First-principles data

## monoclinic Mg2HfZrN4 [P2/m, #10]
HISS+SOC results
transverse sound velocity vt of the polycrystalline aggregate: 4.588 km/s
Debye temperature derived from elastic moduli: 674.6 K

## monoclinic W2AlInS8 [C2/m, #12], C2/m configuration, 100% heteroatomic pairs
SevenNet-0 (machine-learned potential) results
transverse sound velocity vt of the polycrystalline aggregate: 2.206 km/s
Debye temperature derived from elastic moduli: 266.8 K

## tetragonal LaRuCrSi2 [I-4m2, #119]
r2SCAN meta-GGA results
transverse sound velocity vt of the polycrystalline aggregate: 3.308 km/s
Debye temperature derived from elastic moduli: 416.8 K

## tetragonal Mn2NiAl3 [P4/mmm, #123]
DFT (PBEsol) results
transverse sound velocity vt of the polycrystalline aggregate: 3.901 km/s
Debye temperature derived from elastic moduli: 558.5 K

## orthorhombic Pb4BiSbBr2 [Imma, #74]
SevenNet-l3i5 (machine-learned potential) results
transverse sound velocity vt of the polycrystalline aggregate: 0.894 km/s
Debye temperature derived from elastic moduli: 91.99 K

## orthorhombic HfZrSn2As2 [Ima2, #46]
SevenNet-l3i5 (machine-learned potential) results
transverse sound velocity vt of the polycrystalline aggregate: 1.827 km/s
Debye temperature derived from elastic moduli: 222.4 K

## orthorhombic silver(I) selenide [Cmcm, #63]
r2SCAN meta-GGA results
transverse sound velocity vt of the polycrystalline aggregate: 1.102 km/s
Debye temperature derived from elastic moduli: 130.0 K
observed: Ag2Se (P212121): Debye temperature 141 K (298 K)

## cubic RbFeCl3 [Pm-3m, #221]
DFT (PBEsol) results
transverse sound velocity vt of the polycrystalline aggregate: 2.453 km/s
Debye temperature derived from elastic moduli: 286.8 K

## tetragonal TiGeO4 [I-4, #82]
r2SCAN meta-GGA results
remark: doubtful: two programs disagree under PBEsol
transverse sound velocity vt of the polycrystalline aggregate: 2.131 km/s

## trigonal BaGd2Se3 [P-3m1, #164]
DFT (PBEsol) results
remark: not the ground state
transverse sound velocity vt of the polycrystalline aggregate: 2.267 km/s
Debye temperature derived from elastic moduli: 250.3 K

## hexagonal MnRuP [P-62m, #189]
r2SCAN meta-GGA results
remark: not the ground state
transverse sound velocity vt of the polycrystalline aggregate: 3.515 km/s
Debye temperature derived from elastic moduli: 492.0 K

## orthorhombic W2IrPt [Pmmm, #47]
DFT (PBEsol) results
transverse sound velocity vt of the polycrystalline aggregate: 3.019 km/s
Debye temperature derived from elastic moduli: 406.1 K

## hexagonal UCuGa [P-62m, #189]
DFT (PBEsol) results
transverse sound velocity vt of the polycrystalline aggregate: 1.848 km/s
Debye temperature derived from elastic moduli: 239.7 K

## Cr3NiP4 [Cm]
PET-OMat-S (machine-learned potential) results
transverse sound velocity vt of the polycrystalline aggregate: 4.116 km/s
Debye temperature derived from elastic moduli: 586.3 K

## monoclinic RbAg2AuS2 [C2/m, #12], C2/m configuration, 33% heteroatomic pairs
MACE-MPA-0 (machine-learned potential) results
transverse sound velocity vt of the polycrystalline aggregate: 0.897 km/s
Debye temperature derived from elastic moduli: 95.57 K

## orthorhombic Sc2PSbO8 [Cmmm, #65]
DFT (PBEsol) results
transverse sound velocity vt of the polycrystalline aggregate: 4.723 km/s
Debye temperature derived from elastic moduli: 711.9 K

## triclinic CaCuAuSn2 [P1, #1]
SevenNet-0 (machine-learned potential) results
transverse sound velocity vt of the polycrystalline aggregate: 1.092 km/s
Debye temperature derived from elastic moduli: 129.1 K

## orthorhombic Sc2NbSbO8 [Cmmm, #65]
r2SCAN meta-GGA results
transverse sound velocity vt of the polycrystalline aggregate: 4.419 km/s
Debye temperature derived from elastic moduli: 642.4 K

## rhombohedral Ir4Sb4TeS3 [R3, #146]
DFT (PBEsol) results
transverse sound velocity vt of the polycrystalline aggregate: 2.885 km/s
Debye temperature derived from elastic moduli: 356.2 K

## RbLiIrCl6 [P-31c]
PET-OMat-S (machine-learned potential) results
transverse sound velocity vt of the polycrystalline aggregate: 1.411 km/s
Debye temperature derived from elastic moduli: 152.0 K

## orthorhombic WMoPt2 [Cmmm, #65]
BEEF-vdW results
transverse sound velocity vt of the polycrystalline aggregate: 2.809 km/s
Debye temperature derived from elastic moduli: 372.6 K

## orthorhombic Mg4SSe2Te [Ama2, #40]
PET-OMat-S (machine-learned potential) results
transverse sound velocity vt of the polycrystalline aggregate: 2.166 km/s
Debye temperature derived from elastic moduli: 239.7 K

## triclinic Sn2BiSbTe5 [P1, #1], P1 configuration, 67% heteroatomic pairs
PET-OMat-S (machine-learned potential) results
transverse sound velocity vt of the polycrystalline aggregate: 1.581 km/s
Debye temperature derived from elastic moduli: 158.6 K

## AgInTe2 [Amm2]
MACE-MPA-0 (machine-learned potential) results
transverse sound velocity vt of the polycrystalline aggregate: 1.170 km/s
Debye temperature derived from elastic moduli: 120.2 K
observed: AgInTe2 (chalcopyrite, I-42d): Debye temperature 156 K (calorimetric, 0 K value, low-temperature specific heat); AgInTe2 (diamond-like, I-42d): transverse speed of sound 1.516 km/s (ceramic, ultrasonic resonance interference)

## TaCo4Si5 [P4/mmm], on the lattice of TaCo4Al5
r2SCAN meta-GGA results
transverse sound velocity vt of the polycrystalline aggregate: 2.057 km/s
Debye temperature derived from elastic moduli: 300.5 K

## monoclinic LaYSi2O7 [C2/m, #12], C2 configuration, 67% heteroatomic pairs
SevenNet-l3i5 (machine-learned potential) results
transverse sound velocity vt of the polycrystalline aggregate: 3.014 km/s
Debye temperature derived from elastic moduli: 417.7 K

## orthorhombic ZrTi2N [Cmmm, #65]
r2SCAN meta-GGA results
transverse sound velocity vt of the polycrystalline aggregate: 4.187 km/s
Debye temperature derived from elastic moduli: 558.0 K

## trigonal Co3NiAl4 [P3m1, #156]
r²SCAN+rVV10 results
transverse sound velocity vt of the polycrystalline aggregate: 3.244 km/s
Debye temperature derived from elastic moduli: 462.5 K

## monoclinic Cs3PSeS2 [Cc, #9]
PET-MAD-S 1.6 (machine-learned potential) results
transverse sound velocity vt of the polycrystalline aggregate: 1.306 km/s
Debye temperature derived from elastic moduli: 131.4 K

## rhombohedral SrCaIr3Rh [R-3m, #166], R-3m configuration, 75% heteroatomic pairs
PET-OMat-S (machine-learned potential) results
transverse sound velocity vt of the polycrystalline aggregate: 2.038 km/s
Debye temperature derived from elastic moduli: 256.5 K

## orthorhombic LuScSi2 [Amm2, #38]
HSE06 hybrid DFT results
transverse sound velocity vt of the polycrystalline aggregate: 3.545 km/s
Debye temperature derived from elastic moduli: 436.6 K

## trigonal Ti3VAl2N2 [P-3m1, #164], P-3m1 configuration, 17% heteroatomic pairs
MACE-MPA-0 (machine-learned potential) results
transverse sound velocity vt of the polycrystalline aggregate: 5.003 km/s
Debye temperature derived from elastic moduli: 705.2 K